Computed values

crystal & symmetry & case & experimental value & method & result \\
\hline
manganese(III) sulfide (Mn₂S₃) & R-3c, No. 167 & at 4.5 GPa & - & GGA-PBEsol & density of states N(E) averaged over approximately EF ± 0.2 eV 0.614 states/eV per atom; largest single-site spin moment (m_max) 1.841 μB \\
intermetallic Ta₂Co & I4/mcm, No. 140 & -0.8% uniaxial strain along [001] & unstrained Ta2Co (I4/mcm): a = 6.116, c = 4.969 Å (diffraction) & r²SCAN & lattice parameter along the a axis 6.097 Å; c-axis lattice parameter 4.929 Å; ρ 15.25 g/cm³; average nearest-neighbor distance ⟨dNN⟩ 2.554 Å; smallest first-neighbour distance of tantalum 2.598 Å; longest Ta bond length in the first coordination shell 3.235 Å \\